Formula	Symmetry	Case	Functional	Remark	Result	measured
CrTl2NaF6	Fm-3m, No. 225	-	PBE+U	-	maximum local spin moment 2.910 μB	-
perovskite MnTlF3	-	+2.25% [001] uniaxial strain	PBEsol+U	-	maximum local spin moment 4.646 μB	unstrained MnTlF3 (cubic perovskite, Pm-3m): ordered moment 4.9 μB (for Mn, 4.2 K, neutron diffraction)
CsBe3FeF9	P1	-	PBE+U	-	maximum local spin moment 3.800 μB	-
NiFeO2	C2/m, No. 12	-	revPBE	-	maximum local spin moment 3.518 μB	-
CuK2Cl4	P4/mmm, No. 123	lattice fixed to that of K2PdCl4	r²SCAN	-	maximum local spin moment 0.556 μB	-
MoMnN2	P-6m2, No. 187	-	r²SCAN	-	maximum local spin moment 4.024 μB	-
La2Mn2O7	Cmc21	-	r²SCAN	-	maximum local spin moment 2.850 μB	-
MnGe3S2Se2	Imm2	+1.5% biaxial strain in the (001) plane	LDA	-	maximum local spin moment 4.721 μB	-
NiAgEuP2	I-4m2, No. 119	-	PBEsol	-	maximum local spin moment 6.465 μB	-
CsNa3V2F12	P-4m2	-	PBE+U	-	maximum local spin moment 0.980 μB	-
PdCo3Na2O6	C2/m, No. 12	-	PBE+U	-	maximum local spin moment 2.650 μB	-
TaCrO4	Cmmm, No. 65	(001) biaxial strain, ε = -2%	PBEsol+U	-	maximum local spin moment 2.702 μB	-
spinel FeCr2S4	Fd-3m	at 10 GPa	PBEsol	-	maximum local spin moment 2.605 μB	FeCr2S4 (Fd-3m) at ambient pressure: ordered moment 4.2 μB (powder, for Fe, neutron diffraction)
MnSiN2	Pna21, No. 33	under +4.5% shear between [100] and [001]	PBE+U	-	maximum local spin moment 4.459 μB	-
InFe3O6	R3	+2% biaxial strain in the (0001) plane, other dimensions held	PBEsol	-	maximum local spin moment 3.795 μB; average in-plane stress (σ_xx + σ_yy)/2 (tensile > 0) 8.591 GPa	-
AlNiF5	C2/m, No. 12	(001) biaxial strain, ε = -0.8%	PBEsol+U	-	maximum local spin moment 1.804 μB; E_strain 1.344 meV per atom; average in-plane stress (σ_xx + σ_yy)/2 (tensile > 0) -2.372 GPa	-
ReCr6O12	R-3, No. 148	-	PBE+U	-	maximum local spin moment 3.030 μB	-
MgCr2S4	Fd-3m	at 5 GPa	PBE	-	maximum local spin moment 2.885 μB	-
VLa4NaO8	Cmmm, No. 65	-	PBE+U	-	maximum local spin moment 1.800 μB	-
CaCoTlIn3	Pmma	-	PBE	-	maximum local spin moment 0.000 μB	-
TiZrMn2O6	R3, No. 146	(0001) biaxial strain, ε = +3.6%	LDA+U	not the ground state	maximum local spin moment 4.599 μB	-
MnLi2O2	Immm, No. 71	-	rSCAN	not the ground state; doubtful: the run may have ended in a false, metastable or unconverged electronic or spin state	maximum local spin moment 2.929 μB	-
Mn3SSe2	C2/m, No. 12	(010)-plane biaxial strain: +4.5%, cell clamped out of plane	PBEsol	-	maximum local spin moment 4.177 μB; E_strain 35.47 meV per atom; average in-plane stress (σ_xx + σ_yy)/2 (tensile > 0) 6.681 GPa	-
MnMgO2	Cm, No. 8	lattice fixed to that of MgCoO2	PBE	-	maximum local spin moment 4.162 μB	-